Calculated properties

rhombohedral CaBi2SnO6 (R-3), biaxially strained by +1.5% in the (0001) plane by PBE → strain normal to the (0001) plane -0.546 %
trigonal S (P3_121), biaxially strained by +2.4% in the (11-20) plane by PBE+D4 (remark: without LO-TO splitting) → highest zone-center phonon frequency 453 cm-1; vs experiment: unstrained S (Fddd): highest zone-centre phonon = 476.8 cm⁻¹ (vibrational spectroscopy below 20 K)
monoclinic Ta3Hf2ZrSb2 (Pm) by PBE → mean distance from the Zr site to its 14 nearest neighbours 3.168 Å
CrMnP2S6 (C2) by rev-vdW-DF2 → volume 18.9 Å³/atom
hexagonal Cr4AlSnC2 (P-6m2), biaxially strained by +1.2% in the (0001) plane by revTPSS → density of states within about 0.2 eV of the Fermi level 0.718 states/eV per atom, spin polarisation near the Fermi level 12.88 %, largest spin moment on one atom 1.013 μB
rhombohedral KNbO3 (R3m) by PBEsol → calculated band gap 2.16 eV
tetragonal LaNi2SnSi (I4mm), at the lattice parameters of LaNi2SnGe by PBE → calculated band gap 0.00 eV
PtPdSi (Pm) by r²SCAN → density of states within about 0.2 eV of the Fermi level 0.186 states/eV per atom
hexagonal AlTiGeN (P-6m2) by rev-vdW-DF2 → formation energy -0.46 eV/atom
monoclinic ordered In0.75Ga0.25Te0.5Se0.5 (C2) by PBEsol → volume 27.8 Å³/atom
tetragonal Rb2MnF4 (I4/mmm), biaxially strained by +1.5% in the (001) plane, cell otherwise fixed by PBEsol → calculated band gap 2.14 eV
trigonal Co2PdNi3 (P3m1), biaxially strained by -4.5% in the (0001) plane by PBEsol → strain normal to the (0001) plane 2.911 %